Calculated properties

With HSE06 hybrid DFT, we obtain for Ga3Al2N4P in Cm a lattice constant a of 10.86 Å, a lattice constant b of 3.283 Å and a lattice constant c of 8.045 Å.
Calculations on zinc replacing iron (ZnFe) (site 2 of 3) in Hf₆Fe₅Rh in C2/m (1 in 10) with GGA-PBEsol yield a lattice constant a of 7.695 Å, a lattice constant b of 13.30 Å, a lattice constant c of 4.435 Å, a mean distance from the doped site to its 8 nearest neighbours of 2.745 Å and a change in volume per atom of 1.405 %.
Calculations on HfZrIr₄Zn₂ in P4/mmm with r2SCAN meta-GGA yield a lattice constant a of 4.444 Å and a lattice constant c of 6.288 Å.
With r2SCAN meta-GGA, we obtain for iodine replacing tellurium (ITe) in Cd₂SeTe in Pmn2₁ (12.5% I) a lattice constant a of 4.541 Å, a lattice constant b of 8.982 Å, a lattice constant c of 6.367 Å, a mean distance from the doped site to its 4 nearest neighbours of 3.077 Å and a change in volume per atom of 1.633 %.
Calculations on hafnium replacing yttrium (HfY) (14-fold site) in Y₃ZrRh₄ in P4/mmm (1 in 12) with r2SCAN meta-GGA yield a lattice constant a of 3.353 Å, a lattice constant c of 13.71 Å, a mean distance from the doped site to its 14 nearest neighbours of 3.072 Å and a change in volume per atom of -0.815 %.
With GGA-PBEsol, we obtain for a (100)-cut slab of BaCoNiP₂ (about 8 Å thick) a lattice constant a of 3.790 Å, a lattice constant b of 12.12 Å, a mean distance to the nearest neighbour of 2.363 Å and a height between the outermost atoms of 6.011 Å.
Calculations on CdZnTe₂ in Cm with HSE06 hybrid DFT yield a lattice constant a of 16.71 Å, a lattice constant b of 4.471 Å, a lattice constant c of 15.55 Å and a β of the conventional cell of 118.0 °.
With r2SCAN meta-GGA, we obtain for Zr₆Ni₂Si₅Ge in P1 (middle pair) a lattice constant a of 5.303 Å, a lattice constant b of 7.615 Å, a lattice constant c of 12.37 Å and a shortest distance between the two Ge atoms of 3.774 Å.
Calculations on arsenic replacing tellurium (AsTe) in In₂TeSe in P6̄m2 (25% As) with rev-vdW-DF2 yield a lattice constant a of 4.190 Å, a lattice constant c of 16.82 Å, a mean distance from the doped site to its 3 nearest neighbours of 2.644 Å and a change in volume per atom of -2.635 %.
With r2SCAN meta-GGA, we obtain for Mn₃Co₄Pt in P4̄m2 (remark: doubtful) a lattice constant a of 3.675 Å and a lattice constant c of 7.410 Å.
Calculations on Ti4FeZn in P4/mmm with r2SCAN meta-GGA yield a lattice constant a of 2.964 Å and a lattice constant c of 10.28 Å.
Calculations on In7GaP7As in Pm with r2SCAN meta-GGA yield a lattice constant a of 7.192 Å, a lattice constant b of 4.142 Å and a lattice constant c of 13.62 Å.
With GGA-PBEsol, we obtain for Zn substituting for Ga (site 2 of 2) in Ga4Al3As7 in P1 (1 in 8) a lattice constant a of 5.667 Å, a lattice constant b of 6.950 Å, a lattice constant c of 9.002 Å, a mean distance from the doped site to its 4 nearest neighbours of 2.432 Å and a change in volume per atom of -0.388 %.
With r2SCAN meta-GGA, we obtain for AgBiSnS₄ in Imma a lattice constant a of 7.765 Å, a lattice constant b of 7.942 Å and a lattice constant c of 11.18 Å.
Calculations on Na3BrI2 in Immm with r2SCAN meta-GGA yield a lattice constant a of 4.444 Å, a lattice constant b of 6.318 Å and a lattice constant c of 13.37 Å.
Calculations on nitrogen replacing oxygen (NO) (site 2 of 2) in CuAsO₄ in C2/c (6.25% N) with HSE06 hybrid DFT yield a lattice constant a of 7.677 Å, a lattice constant b of 6.010 Å, a lattice constant c of 7.291 Å, a mean distance from the doped site to its 2 nearest neighbours of 1.835 Å and a change in volume per atom of 0.159 %.
Calculations on Sc substituting for Lu in Lu2Si2O7 in C2/m (25% Sc) with HSE06 hybrid DFT yield a lattice constant a of 6.702 Å, a lattice constant b of 8.773 Å, a lattice constant c of 4.715 Å, a mean distance from the doped site to its 6 nearest neighbours of 2.139 Å and a change in volume per atom of -2.399 %.
With r2SCAN meta-GGA, we obtain for ruthenium replacing copper (Ru(Cu)) in ilmenite-type CuVO₃ in R3̄ (1 in 8) a lattice constant a of 4.943 Å, a lattice constant c of 14.01 Å, a mean distance from the doped site to its 6 nearest neighbours of 2.048 Å and a change in volume per atom of 0.209 %.
With r2SCAN meta-GGA, we obtain for Cd substituting for Cu in chalcopyrite CuGaSe2 in I-42d (10% Cd) a lattice constant a of 5.654 Å, a lattice constant c of 11.23 Å, a mean distance from the doped site to its 4 nearest neighbours of 2.634 Å and a change in volume per atom of 2.864 %.
Calculations on Zr3MoRu2Si3 in Cm with r2SCAN meta-GGA yield a lattice constant a of 6.963 Å, a lattice constant b of 11.87 Å and a lattice constant c of 3.504 Å.
With r2SCAN meta-GGA, we obtain for Sn substituting for As (next to 3 As, 2 Mo and 1 V) in VMoAs4 in Cm (1 in 24) a lattice constant a of 9.126 Å, a lattice constant b of 3.335 Å, a lattice constant c of 7.576 Å, a mean distance from the doped site to its 6 nearest neighbours of 2.710 Å and a change in volume per atom of 1.196 %.
With r2SCAN meta-GGA, we obtain for W₄Ge₃Si₅ in Amm2 a lattice constant a of 9.211 Å, a lattice constant b of 4.607 Å and a lattice constant c of 7.942 Å.
With r2SCAN meta-GGA, we obtain for zinc replacing silver (ZnAg) in RbLiAg₂Br₄ in I222 (1 in 8) a lattice constant a of 7.184 Å, a lattice constant b of 7.685 Å, a lattice constant c of 8.604 Å, a mean distance from the doped site to its 2 nearest neighbours of 2.550 Å and a change in volume per atom of -0.242 %.
Calculations on monoclinic HfO₂ with HSE06 hybrid DFT yield a lattice constant a of 5.127 Å, a lattice constant b of 5.175 Å and a lattice constant c of 5.301 Å. In the lab, it shows a = 5.117, b = 5.175, c = 5.291 Å (on the paper's own axes).
With r2SCAN meta-GGA, we obtain for germanium replacing indium (GeIn) in AuCu₄In in F4̄3m (1 in 4) a lattice constant a of 6.937 Å, a mean distance from the doped site to its 16 nearest neighbours of 2.898 Å and a change in volume per atom of -1.050 %.
Calculations on Zr₃Se₂Te₄ in P3̄m1 with r²SCAN+D3(BJ) yield a lattice constant a of 3.906 Å and a lattice constant c of 19.70 Å.
Calculations on nitrogen replacing oxygen (NO) (site 2 of 8) in Ta₂NbSbO₁₀ in Cm (10% N) with r2SCAN meta-GGA yield a lattice constant a of 7.695 Å, a lattice constant b of 7.661 Å, a lattice constant c of 6.984 Å, a mean distance from the doped site to its 2 nearest neighbours of 2.002 Å and a change in volume per atom of -1.104 %.
Calculations on silver replacing zinc (AgZn) in Y₆RhZn in C2/m (1 in 4) with r2SCAN meta-GGA yield a lattice constant a of 7.011 Å, a lattice constant b of 7.008 Å, a lattice constant c of 9.661 Å, a mean distance from the doped site to its 8 nearest neighbours of 3.028 Å and a change in volume per atom of 0.254 %.
With r2SCAN meta-GGA, we obtain for platinum replacing iron (PtFe) (next to 4 Al and 4 Fe) in D03 Fe₃Al (16.7% Pt) a lattice constant a of 5.857 Å, a mean distance from the doped site to its 8 nearest neighbours of 2.571 Å and a change in volume per atom of 3.943 %.
With r2SCAN meta-GGA, we obtain for lithium replacing vanadium (Li(V)) in trirutile Ta₂VO₆ (1 in 4) (remark: not the ground state) a lattice constant a of 4.746 Å, a lattice constant c of 9.122 Å, a mean distance from the doped site to its 6 nearest neighbours of 2.131 Å and a change in volume per atom of -0.952 %.
Calculations on indium replacing ruthenium (InRu) in WMoRuIr in Pmmm (1 in 8) with r2SCAN meta-GGA yield a lattice constant a of 3.879 Å, a lattice constant b of 3.915 Å, a lattice constant c of 3.929 Å, a mean distance from the doped site to its 12 nearest neighbours of 2.851 Å and a change in volume per atom of 1.282 %.
With GGA-PBEsol, we obtain for Ga substituting for Sn (site 2 of 3) in MgLa2Sn8 in Cmmm (1 in 24) a lattice constant a of 6.638 Å, a lattice constant b of 6.656 Å, a lattice constant c of 13.20 Å, a mean distance from the doped site to its 12 nearest neighbours of 3.305 Å and a change in volume per atom of -0.775 %.